Relaxed structures from a DFT study of F on O's site in La2O3 (Ia-3)

They can include metastable forms and reference structures, such as a clean host or a free molecule. Learned potentials proposed many of the starting structures, and made any amorphous part.

A periodic cell (FLa32O47, charge +1), relaxed in r2SCAN:
80
Lattice="0 0 -11.3787 0 11.3787 0 11.3787 0 0" pbc="T T T"
La 8.518 2.51 -11.373
La 0.004 5.708 -11.363
La 2.848 8.842 -11.367
O 4.102 1.457 -10.229
O 7.277 4.225 -10.223
O 1.586 7.153 -10.212
O 9.796 9.921 -10.224
O 10.219 1.578 -9.92
O 1.163 4.1 -9.918
O 6.852 7.27 -9.923
O 4.526 9.791 -9.924
O 7.151 1.158 -9.804
O 4.226 4.527 -9.804
O 9.919 6.854 -9.793
O 1.461 10.22 -9.794
La 5.696 2.856 -8.879
La 0.001 8.525 -8.87
La 8.847 0 -8.554
La 2.523 5.689 -8.534
La 8.212 5.685 -8.537
La 3.173 11.369 -8.55
La 0.005 2.84 -8.207
La 5.689 8.528 -8.215
O 9.924 4.513 -7.269
O 4.228 6.851 -7.273
O 7.15 10.215 -7.275
O 1.476 1.162 -7.234
O 4.539 1.605 -7.163
O 6.856 4.1 -7.155
O 10.22 9.786 -7.155
O 1.162 7.277 -7.15
O 1.602 4.218 -6.85
O 7.277 7.149 -6.857
O 4.104 9.922 -6.86
O 9.806 1.433 -6.847
La 2.933 2.549 -5.77
La 11.341 11.287 -5.774
La 8.532 3.163 -5.689
La 0.004 5.691 -5.692
La 5.701 5.694 -5.694
La 2.852 8.207 -5.694
La 8.512 8.846 -5.69
La 5.692 11.363 -5.693
O 4.11 4.226 -4.554
O 7.258 1.455 -4.53
O 9.79 7.146 -4.532
O 1.589 9.957 -4.522
F 1.121 1.633 -4.25
O 10.243 4.079 -4.217
O 4.53 7.273 -4.23
O 6.847 9.79 -4.233
O 4.174 1.175 -4.129
O 7.161 4.521 -4.107
O 1.46 6.864 -4.107
O 9.922 10.225 -4.132
La 5.686 2.845 -3.177
La 11.377 8.532 -3.175
La 8.202 0.001 -2.85
La 3.173 5.697 -2.852
La 8.855 5.702 -2.852
La 2.566 11.321 -2.8
La 5.697 8.522 -2.523
La 11.319 2.909 -2.433
O 9.912 1.174 -1.583
O 1.449 4.539 -1.577
O 7.155 6.848 -1.596
O 4.217 10.217 -1.598
O 6.842 1.579 -1.468
O 4.52 4.107 -1.475
O 10.217 7.279 -1.467
O 1.181 9.788 -1.463
O 1.585 1.46 -1.224
O 9.801 4.227 -1.156
O 4.106 7.15 -1.167
O 7.271 9.916 -1.17
La 2.85 3.171 -0.006
La 5.692 5.688 -0.007
La 8.532 8.208 -0.004
La -0.001 11.375 -0.002
La 5.694 11.375 -0.002

A periodic cell (FLa32O47, charge -1), relaxed in r2SCAN with forces of up to 0.11 eV/Å left:
80
Lattice="0 0 -11.3787 0 11.3787 0 11.3787 0 0" pbc="T T T"
La 8.532 8.224 -11.377
La 2.849 8.835 -11.369
La 0.005 5.7 -11.33
O 4.107 1.464 -10.218
O 7.295 4.227 -10.222
O 1.586 7.161 -10.188
O 9.783 9.918 -10.208
O 10.2 1.582 -9.915
O 1.167 4.093 -9.901
O 6.867 7.271 -9.92
O 4.525 9.801 -9.925
O 7.145 1.165 -9.817
O 4.24 4.528 -9.811
O 9.92 6.87 -9.773
O 1.452 10.223 -9.778
La 5.698 2.856 -8.859
La 0.005 8.518 -8.842
La 8.825 11.372 -8.553
La 3.165 0.009 -8.533
La 2.544 5.685 -8.529
La 8.244 5.68 -8.53
La 0.015 2.83 -8.207
La 5.695 8.525 -8.23
O 9.945 4.491 -7.254
O 4.25 6.851 -7.275
O 7.152 10.192 -7.286
O 1.46 1.146 -7.218
O 4.537 1.607 -7.153
O 6.885 4.099 -7.162
O 10.195 9.759 -7.163
O 1.185 7.267 -7.132
O 1.622 4.206 -6.896
O 7.298 7.142 -6.875
O 4.106 9.915 -6.875
O 9.799 1.412 -6.846
La 11.346 11.248 -5.787
La 2.863 2.583 -5.678
La 8.541 3.145 -5.683
La 5.737 5.691 -5.688
La 2.863 8.21 -5.681
La 8.519 8.809 -5.686
La 5.685 11.373 -5.71
La 0.061 5.627 -5.63
O 4.239 4.189 -4.63
O 7.252 1.449 -4.528
O 9.804 7.128 -4.509
O 1.595 9.944 -4.522
O 4.166 1.1 -4.168
F 1.002 1.451 -4.218
O 10.184 4.059 -4.198
O 4.538 7.25 -4.23
O 6.853 9.773 -4.238
O 7.172 4.517 -4.095
O 1.479 6.902 -4.086
O 9.923 10.198 -4.138
La 5.67 2.819 -3.178
La 0.007 8.525 -3.151
La 3.146 5.61 -2.905
La 8.222 11.375 -2.857
La 8.853 5.687 -2.841
La 2.572 11.353 -2.787
La 0.035 2.969 -2.466
La 5.683 8.513 -2.53
O 9.923 1.164 -1.604
O 7.157 6.863 -1.591
O 4.219 10.222 -1.589
O 6.859 1.577 -1.476
O 4.579 4.152 -1.494
O 1.488 4.617 -1.453
O 1.18 9.8 -1.456
O 10.216 7.281 -1.442
O 1.536 1.484 -1.152
O 4.101 7.157 -1.155
O 7.267 9.922 -1.171
O 9.827 4.229 -1.15
La 5.694 0.003 -0.003
La 11.36 0.005 -0.011
La 8.535 2.519 -0.015
La 2.868 3.173 -0.022
La 5.688 5.701 -0.015

A periodic cell (FLa32O47, atomic moments summing to 0.4 μB), relaxed in r2SCAN:
80
Lattice="0 0 -11.3787 0 11.3787 0 11.3787 0 0" pbc="T T T"
La 2.85 3.18 -11.372
La 8.529 8.207 -11.376
La 2.852 8.839 -11.363
La 0.003 5.705 -11.344
O 4.107 1.456 -10.215
O 7.293 4.22 -10.23
O 1.587 7.162 -10.198
O 9.799 9.921 -10.229
O 10.22 1.577 -9.924
O 1.161 4.095 -9.906
O 6.849 7.262 -9.921
O 4.532 9.796 -9.918
O 7.155 1.154 -9.806
O 4.24 4.525 -9.802
O 9.916 6.864 -9.776
O 1.462 10.23 -9.777
La 5.701 2.852 -8.869
La 0.01 8.516 -8.857
La 8.845 11.37 -8.557
La 3.175 0.01 -8.525
La 2.533 5.69 -8.532
La 8.23 5.677 -8.531
La 0.013 2.833 -8.208
La 5.695 8.53 -8.216
O 9.941 4.49 -7.258
O 4.245 6.858 -7.278
O 7.147 10.218 -7.272
O 1.462 1.152 -7.22
O 6.873 4.1 -7.165
O 10.203 9.761 -7.166
O 4.537 1.616 -7.142
O 1.184 7.267 -7.136
O 9.8 1.414 -6.851
O 1.63 4.204 -6.919
O 7.295 7.151 -6.87
O 4.105 9.925 -6.857
La 11.343 11.26 -5.785
La 2.87 2.588 -5.686
La 8.536 3.154 -5.69
La 5.72 5.693 -5.692
La 2.856 8.207 -5.686
La 8.519 8.827 -5.684
La 5.677 11.374 -5.687
La 0.079 5.611 -5.615
O 4.216 4.209 -4.594
O 7.258 1.443 -4.53
O 9.801 7.133 -4.508
O 1.596 9.948 -4.526
F 1.056 1.477 -4.229
O 10.161 4.058 -4.202
O 4.533 7.262 -4.235
O 6.843 9.776 -4.23
O 4.171 1.166 -4.1
O 7.168 4.524 -4.102
O 1.476 6.924 -4.083
O 9.918 10.21 -4.136
La 5.7 2.842 -3.182
La 11.377 8.53 -3.165
La 3.134 5.623 -2.9
La 8.215 11.374 -2.851
La 8.854 5.69 -2.846
La 2.563 11.315 -2.798
La 0.022 2.962 -2.481
La 5.681 8.5 -2.519
O 9.934 1.162 -1.602
O 7.149 6.846 -1.59
O 4.226 10.207 -1.587
O 6.86 1.572 -1.467
O 4.524 4.085 -1.482
O 1.467 4.582 -1.471
O 1.181 9.79 -1.451
O 10.211 7.285 -1.449
O 1.608 1.472 -1.218
O 9.82 4.23 -1.157
O 4.098 7.142 -1.153
O 7.274 9.913 -1.165
La 0.006 0.009 -0.012
La 8.545 2.51 -0.015
La 5.683 5.68 -0.018
La 5.697 11.377 0

A periodic cell (FLa32O47, atomic moments summing to 0.4 μB), relaxed in r2SCAN with forces of up to 0.11 eV/Å left:
80
Lattice="0 0 -11.3787 0 11.3787 0 11.3787 0 0" pbc="T T T"
La 0.01 5.678 -11.352
La 5.706 5.676 -11.362
La 8.548 8.197 -11.354
La 5.715 11.37 -11.367
La 8.535 2.489 -11.335
La 2.864 8.834 -11.335
La 0.01 11.361 -11.343
O 4.093 1.445 -10.21
O 7.286 4.217 -10.191
O 1.59 7.143 -10.194
O 9.813 9.896 -10.186
O 10.241 1.569 -9.889
O 1.176 4.089 -9.903
O 6.861 7.255 -9.893
O 4.541 9.785 -9.896
O 7.151 1.146 -9.781
O 4.234 4.518 -9.784
O 9.933 6.836 -9.754
O 1.474 10.204 -9.754
La 5.708 2.843 -8.853
La 0.01 8.525 -8.826
La 2.535 5.686 -8.519
La 8.225 5.654 -8.494
La 3.168 11.361 -8.513
La 8.855 11.364 -8.525
La 0.008 2.831 -8.184
La 5.696 8.513 -8.188
O 7.146 10.195 -7.257
O 1.475 1.178 -7.187
O 4.542 1.586 -7.154
O 9.945 4.507 -7.232
O 4.239 6.836 -7.243
O 6.853 4.08 -7.122
O 1.182 7.278 -7.132
O 10.21 9.8 -7.107
O 9.784 1.444 -6.908
O 1.627 4.223 -6.838
O 7.289 7.129 -6.835
O 4.102 9.906 -6.841
La 2.952 2.549 -5.754
La 0.02 5.693 -5.668
La 5.73 5.676 -5.66
La 2.853 8.214 -5.669
La 8.526 8.832 -5.66
La 5.692 11.354 -5.668
La 11.273 11.371 -5.653
La 8.6 3.107 -5.603
O 7.186 1.455 -4.533
O 4.125 4.227 -4.527
O 9.805 7.136 -4.516
O 1.589 9.966 -4.477
F 1.263 1.659 -4.204
O 10.288 4.169 -4.181
O 4.544 7.28 -4.205
O 6.856 9.788 -4.215
O 4.182 1.16 -4.105
O 7.179 4.506 -4.058
O 1.485 6.867 -4.087
O 9.913 10.12 -4.077
La 5.69 2.829 -3.155
La 0.009 8.52 -3.142
La 8.264 0.045 -2.873
La 3.181 5.688 -2.828
La 8.878 5.697 -2.832
La 2.58 11.314 -2.774
La 11.271 2.835 -2.459
La 5.731 8.526 -2.496
O 1.453 4.53 -1.572
O 7.166 6.844 -1.562
O 4.242 10.201 -1.568
O 9.909 1.128 -1.459
O 6.859 1.587 -1.45
O 4.524 4.101 -1.449
O 10.232 7.262 -1.432
O 1.2 9.769 -1.424
O 1.584 1.443 -1.204
O 9.794 4.197 -1.142
O 4.118 7.142 -1.137
O 7.295 9.911 -1.131
La 2.842 3.16 -0.004

A periodic cell (FLa64O95, charge +1), relaxed in r2SCAN:
160
Lattice="-11.3787 -11.3787 0 -11.3787 0 -11.3787 0 -11.3787 -11.3787" pbc="T T T"
O -12.971 -12.837 -21.592
O -15.907 -15.485 -21.298
O -18.529 -18.226 -21.177
La -14.553 -17.069 -19.91
La -13.914 -11.374 -19.926
La -17.07 -14.225 -19.586
La -11.375 -8.54 -19.581
O -18.531 -15.91 -18.655
O -15.605 -12.541 -18.652
O -9.9 -10.219 -18.604
O -18.217 -21.151 -18.537
O -15.912 -18.65 -18.53
O -12.536 -12.971 -18.533
O -21.154 -18.545 -18.225
O -15.482 -15.604 -18.226
O -12.947 -9.941 -18.216
La -14.225 -19.584 -17.065
La -22.747 -17.072 -17.067
La -17.061 -17.059 -17.068
La -11.384 -17.057 -17.068
La -19.912 -14.552 -17.07
La -14.245 -13.901 -17.062
La -11.411 -11.467 -17.15
La -8.449 -8.833 -17.142
O -15.505 -21.295 -15.905
O -18.654 -18.531 -15.929
O -12.967 -15.591 -15.902
O -9.787 -12.795 -15.902
O -15.486 -9.915 -15.908
O -12.542 -18.641 -15.604
O -18.228 -15.483 -15.604
O -15.906 -12.962 -15.604
F -10.256 -9.756 -15.622
O -12.506 -7.311 -15.594
O -15.61 -18.229 -15.475
O -21.295 -15.91 -15.484
O -9.916 -15.884 -15.484
O -12.831 -12.518 -15.504
O -7.21 -10.201 -15.503
La -17.074 -19.908 -14.551
La -11.382 -14.22 -14.55
La -19.582 -17.057 -14.228
La -13.895 -17.065 -14.218
La -14.556 -11.374 -14.225
La -8.815 -11.432 -14.177
La -3.174 -11.377 -14.223
La -13.896 -5.68 -14.229
La -11.381 -19.907 -13.896
La -17.069 -14.219 -13.892
La -5.677 -14.23 -13.897
La -11.433 -8.473 -13.807
O -12.849 -21.591 -12.963
O -9.916 -18.222 -12.964
O -15.605 -15.903 -12.96
O -18.533 -12.535 -12.962
O -7.154 -12.537 -12.973
O -12.84 -10.206 -12.959
O -9.927 -6.837 -12.955
O -12.531 -15.473 -12.842
O -21.602 -12.962 -12.838
O -10.196 -12.965 -12.841
O -15.907 -9.793 -12.843
O -4.541 -9.793 -12.844
O -6.859 -7.267 -12.849
O -12.54 -4.106 -12.841
O -9.792 -9.911 -12.604
O -12.967 -18.526 -12.535
O -18.658 -15.6 -12.541
O -7.266 -15.602 -12.543
O -15.48 -12.839 -12.54
O -4.107 -12.84 -12.538
O -12.955 -7.157 -12.532
La -11.385 -22.749 -11.384
La -8.537 -19.582 -11.384
La -17.068 -17.062 -11.379
La -11.381 -17.07 -11.378
La -14.221 -14.551 -11.376
La -19.912 -13.887 -11.383
La -8.527 -13.912 -11.362
La -17.07 -11.379 -11.385
La -11.374 -11.385 -11.372
La -5.684 -11.377 -11.371
La -14.237 -8.874 -11.363
La -2.851 -8.856 -11.383
La -8.53 -8.2 -11.38
La -11.374 -5.669 -11.362
La -14.224 -3.169 -11.378
O -9.791 -15.607 -10.218
O -12.953 -12.837 -10.225
O -18.652 -9.915 -10.217
O -7.283 -9.916 -10.232
O -15.48 -7.153 -10.223
O -4.111 -7.151 -10.217
O -9.796 -4.22 -10.217
O -10.222 -18.658 -9.911
O -15.908 -15.485 -9.913
O -18.229 -12.959 -9.915
O -6.847 -12.965 -9.918
O -12.53 -9.799 -9.92
O -1.169 -9.79 -9.909
O -10.22 -7.275 -9.919
O -12.84 -15.908 -9.791
O -9.914 -12.54 -9.8
O -15.601 -10.221 -9.797
O -4.233 -10.22 -9.796
O -7.159 -6.847 -9.799
O -12.841 -4.526 -9.794
O -9.919 -1.148 -9.787
La -11.379 -14.226 -8.861
La -17.057 -8.526 -8.879
La -5.696 -8.531 -8.865
La -11.375 -2.848 -8.876
La -8.861 -17.067 -8.541
La -19.58 -11.388 -8.546
La -13.889 -11.38 -8.53
La -8.206 -11.376 -8.534
La -8.864 -5.688 -8.531
La -3.168 -5.694 -8.532
La -11.381 -8.532 -8.2
La -5.686 -2.847 -8.205
O -15.605 -12.535 -7.267
O -9.918 -10.217 -7.277
O -1.454 -6.865 -7.269
O -12.845 -6.843 -7.269
O -7.153 -4.527 -7.27
O -10.22 -15.495 -7.152
O -12.539 -12.966 -7.153
O -6.853 -9.792 -7.156
O -4.526 -7.28 -7.151
O -10.218 -4.089 -7.152
O -7.275 -12.842 -6.853
O -4.102 -4.228 -6.851
O -7.272 -1.455 -6.853
O -12.969 -9.914 -6.848
O -9.799 -7.144 -6.848
La -14.22 -13.896 -5.689
La -11.379 -11.375 -5.69
La -5.699 -11.374 -5.691
La -8.54 -8.861 -5.689
La -2.845 -8.212 -5.686
La -5.687 -5.69 -5.689
La -8.527 -3.168 -5.694
La -5.683 -0.014 -5.687
O -9.797 -12.842 -4.531
O -7.274 -7.147 -4.532
O -1.582 -4.239 -4.532
O -10.224 -9.792 -4.227
O -6.848 -4.097 -4.229
O -4.535 -1.583 -4.228
O -12.844 -12.541 -4.104
O -7.157 -10.216 -4.108
O -4.214 -6.85 -4.107
La -11.376 -14.218 -3.173
La -5.696 -8.532 -3.176
La -8.868 -11.374 -2.847
La -8.206 -5.688 -2.848
O -4.218 -4.532 -1.594
O -6.849 -7.27 -1.466
O -9.799 -9.913 -1.16
La -5.689 -5.689 -0.006

A periodic cell (FLa64O95, charge -1), relaxed in r2SCAN:
160
Lattice="-11.3787 -11.3787 0 -11.3787 0 -11.3787 0 -11.3787 -11.3787" pbc="T T T"
O -12.963 -12.848 -21.6
O -15.908 -15.501 -21.304
O -18.519 -18.242 -21.186
La -14.541 -17.086 -19.918
La -13.92 -11.394 -19.93
La -17.068 -14.239 -19.599
La -11.367 -8.556 -19.596
O -18.51 -15.918 -18.657
O -15.608 -12.553 -18.653
O -9.914 -10.241 -18.605
O -18.213 -21.166 -18.527
O -15.883 -18.663 -18.54
O -12.561 -13.01 -18.547
O -21.133 -18.568 -18.301
O -15.46 -15.611 -18.255
O -12.952 -9.971 -18.226
La -11.409 -11.51 -17.171
La -14.221 -19.602 -17.066
La -17.031 -17.064 -17.066
La -19.904 -14.557 -17.066
La -14.251 -13.929 -17.061
La -17.069 -11.395 -17.068
La -8.508 -8.786 -17.07
La -11.313 -5.763 -17.009
O -18.532 -18.563 -15.993
O -15.488 -21.315 -15.907
O -12.961 -15.614 -15.906
O -9.786 -12.836 -15.903
O -15.489 -9.937 -15.904
O -12.527 -18.661 -15.607
O -18.223 -15.509 -15.607
O -15.913 -12.98 -15.602
F -10.343 -9.927 -15.602
O -12.604 -7.324 -15.575
O -15.578 -18.248 -15.476
O -21.277 -15.855 -15.466
O -9.912 -15.906 -15.48
O -12.839 -12.555 -15.516
O -7.202 -10.246 -15.512
La -17.07 -19.928 -14.557
La -11.381 -14.232 -14.544
La -19.63 -17.147 -14.279
La -13.892 -17.081 -14.218
La -14.539 -11.392 -14.222
La -8.805 -11.432 -14.177
La -3.166 -11.396 -14.225
La -13.907 -5.695 -14.221
La -11.375 -19.923 -13.897
La -17.082 -14.252 -13.897
La -5.677 -14.24 -13.901
La -11.354 -8.424 -13.861
O -12.837 -21.609 -12.965
O -9.908 -18.239 -12.971
O -15.6 -15.919 -12.96
O -18.53 -12.55 -12.961
O -7.151 -12.552 -12.964
O -12.825 -10.222 -12.977
O -6.836 -7.281 -12.858
O -12.528 -15.494 -12.844
O -21.588 -12.971 -12.833
O -10.193 -12.98 -12.843
O -15.903 -9.811 -12.847
O -4.523 -9.811 -12.845
O -9.911 -6.79 -12.835
O -12.543 -4.109 -12.825
O -9.797 -9.914 -12.575
O -12.957 -18.543 -12.539
O -18.66 -15.624 -12.538
O -7.265 -15.617 -12.539
O -15.485 -12.853 -12.537
O -4.109 -12.853 -12.538
O -12.939 -7.156 -12.527
La -8.531 -19.599 -11.382
La -11.373 -17.081 -11.381
La -14.218 -14.558 -11.378
La -19.899 -13.915 -11.38
La -8.53 -13.924 -11.359
La -17.064 -11.392 -11.38
La -11.385 -11.391 -11.394
La -5.685 -11.381 -11.378
La -14.213 -8.884 -11.387
La -2.844 -8.865 -11.383
La -8.529 -8.216 -11.384
La -17.06 -5.71 -11.383
La -5.697 -5.695 -11.385
La -14.221 -3.177 -11.377
La -11.373 -0.013 -11.38
La -11.378 -5.679 -11.338
O -9.795 -15.617 -10.223
O -12.96 -12.856 -10.207
O -18.646 -9.924 -10.217
O -7.271 -9.928 -10.222
O -15.472 -7.171 -10.231
O -4.098 -7.164 -10.212
O -9.79 -4.226 -10.194
O -10.22 -18.671 -9.936
O -15.894 -15.497 -9.91
O -18.223 -12.967 -9.912
O -6.843 -12.97 -9.92
O -12.533 -9.813 -9.919
O -1.168 -9.814 -9.918
O -10.212 -7.282 -9.886
O -12.834 -15.929 -9.803
O -9.917 -12.558 -9.796
O -15.596 -10.232 -9.801
O -4.228 -10.232 -9.801
O -7.151 -6.864 -9.792
O -12.847 -4.518 -9.773
O -9.912 -1.158 -9.783
La -17.056 -8.545 -8.86
La -5.686 -8.54 -8.86
La -11.368 -2.86 -8.869
La -11.378 -14.253 -8.838
La -8.841 -17.076 -8.544
La -19.579 -11.379 -8.527
La -13.892 -11.393 -8.529
La -8.213 -11.389 -8.539
La -8.85 -5.703 -8.528
La -3.143 -5.705 -8.519
La -11.373 -8.549 -8.207
La -5.681 -2.863 -8.213
O -15.596 -12.564 -7.272
O -9.911 -10.231 -7.271
O -12.832 -6.859 -7.273
O -1.446 -6.906 -7.259
O -7.149 -4.54 -7.266
O -6.847 -9.806 -7.155
O -4.528 -7.286 -7.153
O -10.189 -15.513 -7.148
O -12.527 -12.966 -7.147
O -10.212 -4.104 -7.144
O -7.269 -12.85 -6.86
O -7.267 -1.474 -6.857
O -12.957 -9.925 -6.846
O -9.791 -7.159 -6.839
O -4.105 -4.244 -6.844
La -14.199 -13.929 -5.692
La -11.376 -11.387 -5.684
La -8.531 -8.872 -5.69
La -2.848 -8.238 -5.688
La -11.376 -5.697 -5.689
La -5.685 -5.707 -5.692
La -8.519 -3.18 -5.688
La -5.688 -0.016 -5.697
O -9.788 -12.834 -4.532
O -7.276 -7.164 -4.529
O -1.571 -4.254 -4.499
O -10.215 -9.8 -4.225
O -6.842 -4.116 -4.225
O -4.519 -1.605 -4.228
O -12.839 -12.55 -4.107
O -7.153 -10.228 -4.108
O -4.24 -6.858 -4.105
La -11.373 -14.23 -3.162
La -5.688 -8.546 -3.174
La -8.857 -11.389 -2.845
La -8.203 -5.699 -2.848
O -4.226 -4.535 -1.588
O -6.846 -7.285 -1.469
O -9.792 -9.925 -1.161

A periodic cell (FLa32O47, charge +1), relaxed in HSE06 with forces of up to 0.11 eV/Å left:
80
Lattice="0 0 -11.3787 0 11.3787 0 11.3787 0 0" pbc="T T T"
La 8.518 2.504 -11.373
La 0.004 5.708 -11.363
La 2.849 8.848 -11.368
O 4.103 1.458 -10.228
O 7.276 4.223 -10.223
O 1.585 7.155 -10.212
O 9.797 9.92 -10.225
O 10.22 1.577 -9.919
O 1.163 4.101 -9.917
O 6.851 7.269 -9.921
O 4.526 9.792 -9.922
O 7.153 1.158 -9.805
O 4.224 4.527 -9.805
O 9.918 6.854 -9.794
O 1.462 10.221 -9.794
La 5.696 2.856 -8.886
La 0.001 8.525 -8.877
La 8.853 -0.001 -8.554
La 2.516 5.689 -8.534
La 8.206 5.685 -8.537
La 3.18 11.369 -8.55
La 0.005 2.839 -8.201
La 5.688 8.528 -8.209
O 9.922 4.513 -7.268
O 4.226 6.851 -7.272
O 7.151 10.215 -7.275
O 1.477 1.162 -7.233
O 4.539 1.604 -7.164
O 6.855 4.101 -7.157
O 1.162 7.276 -7.151
O 10.221 9.787 -7.157
O 1.601 4.216 -6.85
O 7.276 7.151 -6.857
O 4.105 9.92 -6.86
O 9.807 1.435 -6.847
La 2.933 2.542 -5.77
La 11.341 11.287 -5.774
La 8.532 3.17 -5.689
La 0.004 5.691 -5.692
La 5.701 5.694 -5.694
La 2.852 8.201 -5.693
La 8.512 8.853 -5.69
La 5.692 11.363 -5.693
O 4.111 4.225 -4.554
O 7.257 1.457 -4.531
O 9.791 7.147 -4.532
O 1.588 9.955 -4.522
F 1.121 1.632 -4.248
O 10.243 4.079 -4.216
O 4.53 7.272 -4.228
O 6.847 9.791 -4.231
O 4.172 1.175 -4.129
O 7.162 4.522 -4.108
O 1.462 6.864 -4.109
O 9.921 10.225 -4.133
La 5.686 2.845 -3.184
La 11.377 8.532 -3.181
La 3.179 5.697 -2.852
La 8.861 5.702 -2.852
La 8.196 0.001 -2.85
La 2.56 11.321 -2.8
La 5.697 8.521 -2.517
La 11.319 2.909 -2.427
O 9.911 1.174 -1.582
O 1.45 4.54 -1.577
O 7.157 6.848 -1.595
O 4.216 10.217 -1.597
O 6.842 1.579 -1.469
O 4.52 4.108 -1.477
O 10.217 7.277 -1.468
O 1.18 9.789 -1.465
O 1.584 1.462 -1.223
O 9.802 4.225 -1.156
O 4.107 7.151 -1.167
O 7.27 9.914 -1.171
La 2.85 3.178 -0.006
La 5.692 5.688 -0.007
La 8.532 8.202 -0.004
La -0.001 11.375 -0.002
La 5.694 11.375 -0.002

A periodic cell (FLa32O47, charge -1), relaxed in HSE06:
80
Lattice="0 0 -11.3787 0 11.3787 0 11.3787 0 0" pbc="T T T"
La 2.856 8.838 -11.364
La 0.018 5.695 -11.342
O 7.301 4.234 -10.218
O 1.582 7.155 -10.194
O 9.784 9.912 -10.211
O 4.094 1.471 -10.131
O 10.211 1.568 -9.911
O 1.15 4.088 -9.906
O 6.867 7.279 -9.913
O 4.51 9.804 -9.926
O 7.149 1.178 -9.816
O 4.247 4.521 -9.817
O 9.919 6.859 -9.776
O 1.45 10.219 -9.768
La 5.702 2.85 -8.869
La 0.007 8.511 -8.859
La 8.835 11.374 -8.562
La 3.18 0.002 -8.525
La 2.529 5.671 -8.55
La 8.227 5.68 -8.526
La 0.008 2.833 -8.204
La 5.69 8.531 -8.223
O 4.245 6.846 -7.287
O 7.157 10.199 -7.287
O 1.46 1.155 -7.214
O 6.877 4.103 -7.156
O 9.941 4.492 -7.246
O 10.209 9.762 -7.161
O 4.551 1.61 -7.149
O 1.183 7.256 -7.135
O 1.624 4.203 -6.927
O 7.294 7.148 -6.864
O 4.117 9.91 -6.867
O 9.789 1.412 -6.843
La 11.35 11.256 -5.779
La 2.877 2.572 -5.704
La 8.52 3.16 -5.668
La 5.722 5.679 -5.679
La 2.858 8.202 -5.687
La 8.521 8.829 -5.684
La 5.683 11.37 -5.702
La 0.085 5.605 -5.607
O 4.211 4.191 -4.597
O 7.242 1.438 -4.524
O 9.814 7.133 -4.508
O 1.6 9.948 -4.539
O 4.154 1.117 -4.216
F 1.05 1.479 -4.215
O 10.155 4.065 -4.198
O 4.533 7.247 -4.237
O 6.851 9.767 -4.244
O 7.169 4.536 -4.094
O 1.479 6.931 -4.088
O 9.922 10.207 -4.139
La 0.021 8.551 -3.17
La 5.63 2.778 -3.134
La 3.146 5.622 -2.904
La 8.861 5.695 -2.846
La 8.213 11.376 -2.847
La 2.616 0.009 -2.732
La 0.015 2.963 -2.459
La 5.686 8.499 -2.515
O 9.923 1.153 -1.594
O 7.164 6.856 -1.582
O 4.208 10.125 -1.606
O 6.942 1.595 -1.479
O 4.567 4.191 -1.496
O 1.483 4.581 -1.475
O 10.225 7.296 -1.448
O 1.186 9.806 -1.443
O 1.497 1.482 -1.169
O 9.834 4.236 -1.157
O 7.262 9.921 -1.188
O 4.105 7.148 -1.142
La 5.624 0.073 -0.074
La 2.913 3.13 -0.06
La 11.37 0.005 -0.01
La 8.546 2.507 -0.006
La 5.688 5.698 -0.013
La 8.528 8.216 -0.003

A periodic cell (FLa32O47, net moment 1 μB), relaxed in HSE06:
80
Lattice="0 0 -11.3787 0 11.3787 0 11.3787 0 0" pbc="T T T"
La 0.003 0.001 -11.376
La 5.693 0.012 -11.365
La 2.853 8.849 -11.371
La 8.5 2.505 -11.348
La 0.018 5.707 -11.346
O 4.086 1.472 -10.227
O 7.268 4.234 -10.223
O 1.594 7.154 -10.225
O 9.804 9.919 -10.228
O 10.212 1.573 -9.915
O 1.165 4.087 -9.903
O 4.214 4.569 -9.9
O 6.862 7.276 -9.931
O 4.529 9.796 -9.93
O 7.151 1.145 -9.797
O 9.928 6.856 -9.794
O 1.463 10.216 -9.8
La 0.025 8.508 -8.877
La 5.635 2.911 -8.838
La 8.85 11.374 -8.551
La 2.565 5.629 -8.482
La 8.212 5.682 -8.536
La 3.192 11.363 -8.542
La 11.377 2.843 -8.187
La 5.694 8.528 -8.211
O 1.49 1.167 -7.25
O 9.918 4.523 -7.265
O 4.214 6.922 -7.29
O 7.167 10.2 -7.267
O 4.595 1.488 -7.186
O 6.931 4.084 -7.168
O 10.234 9.778 -7.155
O 1.16 7.268 -7.141
O 7.268 7.139 -6.875
O 4.107 9.909 -6.852
O 9.811 1.427 -6.844
O 1.502 4.21 -6.808
La 3.006 2.613 -5.854
La 5.629 5.622 -5.767
La 11.354 11.293 -5.782
La 8.534 3.167 -5.685
La 11.371 5.692 -5.689
La 2.851 8.207 -5.696
La 8.509 8.837 -5.691
La 5.69 11.352 -5.691
O 7.263 1.446 -4.52
O 4.094 4.218 -4.47
O 9.781 7.155 -4.514
O 1.586 9.966 -4.522
F 1.102 1.645 -4.252
O 10.229 4.086 -4.2
O 4.509 7.266 -4.237
O 6.864 9.777 -4.224
O 4.185 1.175 -4.138
O 7.151 4.502 -4.115
O 1.45 6.874 -4.098
O 9.927 10.232 -4.134
La 5.68 2.844 -3.175
La 11.375 8.538 -3.174
La 8.846 5.699 -2.855
La 8.199 0 -2.846
La 3.176 5.7 -2.849
La 2.565 11.343 -2.817
La 5.697 8.517 -2.53
La 11.311 2.915 -2.42
O 9.908 1.172 -1.575
O 1.441 4.543 -1.57
O 7.163 6.862 -1.605
O 4.219 10.228 -1.609
O 6.844 1.578 -1.458
O 4.527 4.11 -1.478
O 10.223 7.276 -1.462
O 1.177 9.798 -1.464
O 1.577 1.466 -1.234
O 4.114 7.166 -1.178
O 7.27 9.919 -1.165
O 9.795 4.224 -1.147
La 2.853 3.19 -0.012
La 5.693 5.691 -0.018
La 8.536 8.205 -0.004
